At the DFT (LDA) level, rock-salt VN in Fm-3m (at 4 GPa) shows a volume of 8.2 Å³ per atom. When VN (Fm-3m) at ambient pressure is measured, the volume is 8.82 Å³/atom (293 K, diffraction).
At the DFT (r2SCAN) level, Au3Cu in Pm-3m (+2% biaxial strain in the (111) plane) shows a volume of 16.4 Å³ per atom. Measurements on unstrained Au3Cu (Pm-3m) find a volume of 17.07 Å³/atom (diffraction).
According to rVV10, C6F8O4 in P-1 (at 4.5 GPa) has a volume of 9.9 Å³ per atom.
According to SOGGA, Ta2NbW5 in Cmmm has a volume of 16.2 Å³ per atom.
At the PET-MAD-S 1.6 (machine-learned potential) level, Sc2AuSi3 in P-6m2 (remark: doubtful: it relaxed to a cell whose proportions differ from the given one's by over 8%) shows a volume of 17.6 Å³ per atom.
At the DFT (r2SCAN) level, Ba2CuFeO3S in P4/nmm shows a volume of 16.6 Å³ per atom.
According to MACE-MPA-0 (machine-learned potential), In7NAs6 in R3m (under biaxial strain of -0.8% in the (0001) plane) has a volume of 27.3 Å³ per atom.
At the PET-OMAD-S (machine-learned potential) level, wurtzite MgS in P63mc shows a volume of 22.5 Å³ per atom. Experiment gives MgS (Fm-3m) a volume of 17.61 Å³/atom (diffraction).
At the DFT (LDA) level, VCo3 in Pm-3m shows a volume of 10.2 Å³ per atom. Experiment gives VCo3 (P6/mmm) a volume of 11.21 Å³/atom (diffraction).
According to rev-vdW-DF2, rutile hafnia has a volume of 12.4 Å³ per atom. In experiments on HfO2 (P21/c), the volume is 11.53 Å³/atom (diffraction).
According to DFT (PBEsol), Ga2SeTe2 in Imm2 (+2.25% uniaxial strain along [100]) has a volume of 29.2 Å³ per atom.
At the GFN1-xTB (tight binding) level, InAl4NAs4 in Imm2 shows a volume of 20.0 Å³ per atom.
According to SevenNet-0 (machine-learned potential), Mg2PdAl in P4/mmm has a volume of 17.0 Å³ per atom.
According to MACE-MPA-0 (machine-learned potential), KScRu2O6 in P4/mmm (at 12 GPa) has a volume of 11.4 Å³ per atom.
According to DFT (PBEsol), WAlO4 in Cm has a volume of 10.2 Å³ per atom. In experiments on WAlO4 (C2/m), the volume is 9.78 Å³/atom (diffraction).
According to PET-OMat-S (machine-learned potential), Y2NiGe3 in P6/mmm (under biaxial strain of +1.5% in the (11-20) plane) has a volume of 20.2 Å³ per atom.